DFT results

| Compound | Space group | Theory | Calculated E_gap [eV] | measured |
|---|---|---|---|---|
| CuAsTe2 | No. 160 | HSE06 hybrid DFT | 0.52 | - |
| CuY2RbS4 | No. 63 | HSE06 hybrid DFT | 1.98 | - |
| Ga3ZnTc5Si6 | No. 1 | HSE06 hybrid DFT | 0.84 | - |
| PbSb2Te4 | R-3m | HSE06 hybrid DFT | 0.41 | - |
| PbScRb | No. 129 | HSE06 hybrid DFT | 1.14 | - |
| Na2SbBr4 | No. 139 | DFT (PBE) | 0.00 | - |
| Ag2Sr5O8 | No. 139 | HSE06 hybrid DFT | 2.32 | - |
| Li2Al2SiS6 | Cc | HSE06 hybrid DFT | 4.48 | - |
| PbSb2O6 (lead metaantimonate) | No. 162 | DD-r2SCANH with spin-orbit coupling | 4.14 | band gap 3.54 eV (powder, UV-vis diffuse reflectance) |
| CuGaTe2 (copper gallium telluride) | No. 112 | r2SCAN+rVV10 | 0.17 | CuGaTe2 (chalcopyrite, I-42d): band gap 1.24 eV (direct) |
| TiBeBaO4 | No. 143 | r2SCAN meta-GGA | 4.04 | - |
| Hf3Ba5Sb2O15 | No. 63 | HSE06 hybrid DFT | 3.27 | - |
| NaCoC2O6 | No. 148 | HSE06 hybrid DFT | 4.23 | - |
| W2NbHSe6 | No. 8 | HSE06 hybrid DFT | 1.25 | - |
| Sn3Na4F10 | No. 15 | HSE06 hybrid DFT | 4.22 | - |
| PbBa7Cl16 | No. 47 | HSE06 hybrid DFT | 5.47 | - |
| Be2GeF6 | No. 5 | HSE06 hybrid DFT | 6.38 | - |
| hexagonal GeSb2Te4 | R-3m | HSE06 hybrid DFT | 0.52 | - |
| NaKH2 | No. 166 | HSE06 hybrid DFT | 4.50 | - |
| SnHgTl2S4 | No. 121 | r2SCAN meta-GGA | 1.34 | - |
| Ca2MgB2O6 | No. 166 | r2SCAN meta-GGA | 4.74 | - |
| GeB2O5 | P3221 | HSE06 hybrid DFT | 7.07 | - |
| Na5SbS4Br2 | No. 38 | DFT (PBEsol) | 2.13 | - |
| Ni2TlSe3 | No. 166 | HSE06 hybrid DFT | 0.83 | - |